trigonal Li$_5$VO$_2$F$_4$ (space group P31m) by r²SCAN+U => ΔH$_f$ -2.90 eV per atom
orthorhombic ZrNbSi (space group Pnma) by r2SCAN => ΔH$_f$ -0.81 eV per atom
tetragonal Ca$_3$YS$_4$ (space group I4/mmm) by PBEsol => ΔH$_f$ -2.19 eV per atom
RbPtBr3 (space group C2/m, #12) by r²SCAN+rVV10 => ΔH$_f$ -0.95 eV per atom
tetragonal Ba$_2$ZnI$_2$Cl$_4$ (space group I4/mmm) by r²SCAN+rVV10 => ΔH$_f$ -2.09 eV per atom
orthorhombic Ba$_3$Al$_2$Ge$_2$ (space group Immm) by r2SCAN => ΔH$_f$ -0.59 eV per atom
orthorhombic YAg (space group Cmcm) by r²SCAN+rVV10 => ΔH$_f$ -0.29 eV per atom; vs lab value: YAg (Pm-3m): formation enthalpy -53.6 kJ/mol
Ca2AlSi3H2 (space group P-4m2) by r2SCAN => ΔH$_f$ -0.34 eV per atom
DyReB2 (space group Pnma) by r2SCAN => ΔH$_f$ -0.61 eV per atom
orthorhombic Bi$_2$MoO$_6$ (space group Fmm2) by HSE06 => ΔH$_f$ -1.53 eV per atom
orthorhombic YbYSn$_4$ (space group Amm2) by r2SCAN => ΔH$_f$ -0.57 eV per atom
NaMgSb (space group P4/nmm) by r2SCAN => ΔH$_f$ -0.66 eV per atom
tetragonal Li$_2$HgZrF$_8$ (space group I-4) by r2SCAN => ΔH$_f$ -3.18 eV per atom
MgAuAl (space group Pnma) by r2SCAN => ΔH$_f$ -0.52 eV per atom
zircon-type scandium orthophosphate by r²SCAN+rVV10 => ΔH$_f$ -3.23 eV per atom
CsPbCl2F (space group P4/mmm) by r2SCAN => ΔH$_f$ -2.07 eV per atom